Calculated properties

compound	space group	system	method	result	lab value
ZrRuFeSn	F-43m, cubic	cell parameters taken from ZrRuFeGe	SevenNet-0 (machine-learned potential)	longitudinal wave velocity of the polycrystalline aggregate 5.455 km s⁻¹; isotropic aggregate VS 1.627 km s⁻¹; Debye temperature from elastic constants 225.0 K	-
TiMnO3	R3c	-	DFT (PBEsol)	maximum site-projected spin moment 4.067 μ_B	ordered moment = 3.9 μB (for Mn, 2 K, neutron diffraction)